Calculated properties

r²SCAN predicts that W3N (space group P6322) has a cell volume per atom of 13.2 Å³ per atom.
GGA-PBEsol predicts that Pt<sub>5</sub>SnSb (platinum tin antimonide) (space group P4/mmm) has a cell volume per atom of 17.4 Å³ per atom.
rev-vdW-DF2 predicts that ZnCdSn<sub>2</sub>Sb<sub>4</sub> (zinc cadmium tin antimonide) (space group I-4) has a cell volume per atom of 34.7 Å³ per atom.
r²SCAN predicts that KAuSe<sub>2</sub>O<sub>8</sub> (space group P-1) (remark: doubtful: the cell's symmetry or starting geometry may have kept it from a lower structure) has a cell volume per atom of 17.6 Å³ per atom.
PBEsol+U predicts that Ba<sub>2</sub>AgO<sub>2</sub>I (space group R-3m) has a cell volume per atom of 27.6 Å³ per atom.
GGA-PBEsol predicts that ZrLiAg (space group P4/nmm) has a cell volume per atom of 18.1 Å³ per atom.
PET-OMAD-S (machine-learned potential) predicts that NbNi<sub>2</sub> intermetallic (space group P6/mmm) (12 GPa) has a cell volume per atom of 12.0 Å³ per atom.
GGA-PBEsol predicts that La<sub>3</sub>ZnCdSn<sub>2</sub> intermetallic (space group Imm2) has a cell volume per atom of 28.5 Å³ per atom.
Experimentally, ZrGeO4 (I41/a) at ambient pressure has a volume of 10.41 Å³/atom (diffraction). vdW-DF-cx predicts that zirconium germanate (space group Cmmm) (6 GPa) has a cell volume per atom of 11.1 Å³ per atom.
In the lab, unstrained MgGeO3 (C2/c) shows a volume of 10.88 Å³/atom (293 K, diffraction). GGA-PBEsol gives post-perovskite magnesium metagermanate (uniaxial strain ∥ [010]: +1.5%) a cell volume per atom of 9.3 Å³ per atom.
HSE predicts that GeCu<sub>2</sub>O<sub>4</sub> (space group C2/c) (uniaxial strain ∥ [100]: +2.4%) has a cell volume per atom of 10.9 Å³ per atom.
mBEEF predicts that Au<sub>3</sub>CuCl<sub>4</sub> (gold copper chloride) (space group I-42m) has a cell volume per atom of 25.1 Å³ per atom.
PET-MAD-S 1.6 (machine-learned potential) gives CsYHgF6 (space group P312) (-1% uniaxial strain along [0001]) a cell volume per atom of 22.3 Å³ per atom.
DFT-LDA gives Hf<sub>3</sub>Te<sub>2</sub> (hafnium telluride) (space group I4/mmm) (uniaxial strain ∥ [100]: +3%) a cell volume per atom of 23.4 Å³ per atom.
In the lab, unstrained TiPd3 (Pm-3m) shows a volume of 13.94 Å³/atom (diffraction). HSE predicts that L12 TiPd3 (space group Pm-3m) (-3% uniaxial strain along [111]) has a cell volume per atom of 14.5 Å³ per atom.
GGA-PBEsol gives B<sub>2</sub>PAs (space group P-4m2) (+0.75% (100) biaxial strain) a cell volume per atom of 12.7 Å³ per atom.